DFT results

When the N-phase NaNbO3(11-20) surface (11.0 Å thick film) is calculated with MACE-MPA-0 (machine-learned potential), the surface energy is 0.8 J/m². When the ordered Ga0.2Al0.8P0.6Sb0.4(11-20) surface [#160] (6.1 Å thick film) is calculated with SevenNet-0+D3(BJ) (machine-learned potential), the surface energy is 0.8 J/m². We ran LDA on a neutral As interstitial in As2Sb2SeTe5 [Cm] (30-atom cell, from the pure elements) and found that its energy of formation is 1.7 eV. When YNi5 [#191] is calculated with PBEsol, the E_f is -0.3 eV atom⁻¹. In the lab, it shows a formation enthalpy of -204.6 kJ/mol (298 K, experimental value quoted from Pasturel et al.). When a (11-20)-oriented slab of AgAl (thickness ≈ 9 Å, Sn substituted for the outermost Al) is calculated with PBE, the average nearest-neighbour interatomic distance is 2.757 angstrom, the thickness d from the bottommost to the topmost atom is 8.124 angstrom and the d_NN between a substituted site and the rest of the film is 2.890 angstrom. When a sheet of InSe [R3m] (1 layer) is calculated with rev-vdW-DF2, the calculated E_g (direct) is 1.693 eV. When bulk InSe (rhombohedral, R3m) is measured, the smallest direct gap is 1.35 eV. When the La2Si3N4O3(100) surface [#113] (11.7 Å thick film) is calculated with vdW-DF-cx, the CBM depth below vacuum is 2.0 eV. When the ordered Sn0.5Si0.5O2(010) surface [#65] (6.4 Å thick film) is calculated with PBEsol, the surface energy is 1.1 J/m².